First-principles data

| formula | symmetry | case | method | remark | result | measured |
|---|---|---|---|---|---|---|
| BaSrI3Cl | R3m, no. 160 | - | HSE | - | electron effective mass m* 0.63 m_e | - |
| BaAsH | R3m, no. 160 | - | GGA-PBEsol | without LO-TO splitting | maximum zone-center phonon frequency (no LO-TO splitting) 1867 1/cm | - |
| Hf3TiCN3 | Pm-3m, no. 221 | - | PBEsol+DMFT | - | calculated bandgap 0.00 eV | - |
| Ta3V | Cmcm, no. 63 | - | vdW-DF-C09 | - | calculated bandgap 0.00 eV | - |
| MoNiSi | Imma, no. 74 | on the lattice of MoNiGa | HSE | - | DOS near EF (about ±0.2 eV) 0.396 states/eV per atom | - |
| skippenite (Bi2Se2Te) | R-3m | +0.75% biaxial strain in the (0001) plane | r2SCAN+D3(BJ) | - | V/N 31.0 Å³ per atom | unstrained Bi2Se2Te (R-3m): volume = 29.43 Å³/atom (diffraction) |
| MgV2O6 | C2/m, no. 12 | -2.4% uniaxial strain along [100] | GGA-PBEsol | doubtful: a label or description may not fit the structure that was computed | V/N 12.9 Å³ per atom | unstrained MgV2O6 (C2/m): volume = 11.28 Å³/atom (diffraction) |
| Rb2AuBr | Cmcm, no. 63 | - | HSE | - | lowest zone-centre optic mode frequency (negative when imaginary) 21.01 1/cm | - |
| Cd4SSe3 | R3m, no. 160 | -1% biaxial strain in the (0001) plane | r²SCAN | without LO-TO splitting | maximum zone-center phonon frequency (no LO-TO splitting) 277 1/cm | - |
| NiV2Te4 | C2/m, no. 12 | - | r2SCAN+rVV10 | - | calculated bandgap 0.00 eV | - |
| HfRuC | P-62m, no. 189 | - | r²SCAN | - | E_f -0.37 eV atom⁻¹ | - |
| HfTe2 | P63mc, no. 186 | at 1.5 GPa | r2SCAN+D3(BJ) | - | DOS near EF (about ±0.2 eV) 0.222 states/eV per atom | - |